Ca4LaO(BO3)3 (Cm)
functional: rev-vdW-DF2
lattice parameter a: 8.142 Å
lattice parameter b: 16.076 Å
cell length c: 3.621 Å
angle β between lattice vectors a and c: 101.33 deg
lab value: a = 8.166, b = 16.076, c = 3.631 Å (295 K, powder XRD, on the paper's own axes)

Cu6Sn5 (C2/c)
functional: GGA-PBE
lattice parameter a: 11.142 Å
lattice parameter b: 7.386 Å
cell length c: 9.935 Å
angle β between lattice vectors a and c: 98.51 deg
lab value: a = 11.022, b = 7.282, c = 9.827 Å (on the paper's own axes)

rhombohedral Cs$_{4}$PbBr$_{6}$
functional: r²SCAN+D4
lattice parameter a: 13.744 Å
cell length c: 17.354 Å
lab value: a = 13.722, c = 17.299 Å (293 K, diffraction)

CdCl2-type NiI$_{2}$
functional: GGA-PBEsol
lattice parameter a: 3.844 Å
cell length c: 19.351 Å
lab value: a = 3.892 Å (CdCl2 type)

α-KHF$_{2}$ (I4/mcm)
functional: r²SCAN
lattice parameter a: 5.623 Å
cell length c: 6.746 Å
lab value: a = 5.681, c = 6.824 Å (tetragonal)

CsCl-type LuIr
functional: AM05
lattice parameter a: 3.312 Å
lab value: a = 3.332 Å (CsCl type)

MgAl$_{2}$O$_{4}$ spinel
functional: r²SCAN+D4
lattice parameter a: 8.064 Å
lab value: a = 8.086 Å (spinel, in two-phase Mg/Al oxide calcined at 1173 K, powder XRD)

hexagonal CuS
functional: revTPSS
lattice parameter a: 3.774 Å
cell length c: 16.274 Å
lab value: a = 3.794, c = 16.351 Å (covellite)